Simulation summary

Q: What does DFT-PBE give for BrFRb2 (P4/mbm) (pressure: 4 GPa) (remark: without LO-TO splitting)?
A: The highest-frequency Γ mode without LO–TO splitting is 241 1/cm.

Task: estimate the DFT-PBE result for a sheet of GaSe (+1.6% equibiaxial in-plane strain) (remark: without LO-TO splitting).
Answer: highest-frequency Γ mode without LO–TO splitting 288 1/cm

Q: What does DFT-PBEsol give for ordered Sn0.25Si0.75 (Fmm2) (+0.75% isotropic strain within the (010) plane) (remark: without LO-TO splitting)?
A: The highest-frequency Γ mode without LO–TO splitting is 472 1/cm.

In the lab, GaN (F-43m) shows a highest zone-centre phonon of 552 cm⁻¹.
Q: What does DFT (LDA) give for zinc-blende GaN (F-43m) (remark: without LO-TO splitting)?
A: The highest-frequency Γ mode without LO–TO splitting is 552 1/cm.